| Formula | Space group | lab value | Theory | Result |
|---|---|---|---|---|
| K4Sr2Sb2O | I4/mmm | - | r2SCAN, of the electrons alone, at long wavelengths | index of refraction 2.453; birefringence Δn 0.199 |
| YAB (YAl3(BO3)4) | R32 | static permittivity = 11.7 (in the basal plane, 295 K, parallel-plate capacitor) | DFT (r2SCAN) | static εr 10.2 |
| SrLuCuTe3 | Cmcm, no. 63 | - | DFT (r2SCAN) | static εr 16.8 |
| NbFe2B4 | Immm, no. 71 | - | DFT (r2SCAN) | total magnetic moment per atom 0.00 μ_B/atom |